Simulation summary

Bi2I4O13 (space group P212121, No. 19) was studied in DFT (r2SCAN), where its theoretical smallest valence-to-conduction band separation at the same k-point equals 3.65 eV.

Within vdW-DF2, P-phase NaNbO3 (space group Pbcm) is found to have a theoretical smallest valence-to-conduction band separation at the same k-point of 2.49 eV. In experiments on it, the smallest direct gap is 4.45 eV (295 K, spectroscopic ellipsometry).

Ba3MgNb2O9 (space group P-3m1) was studied in PBE0, where its theoretical smallest valence-to-conduction band separation at the same k-point equals 5.33 eV.

SrBi2O6 (space group P-31m) (on the r2SCAN structure) was studied in r2SCAN0, where its theoretical smallest valence-to-conduction band separation at the same k-point equals 3.87 eV.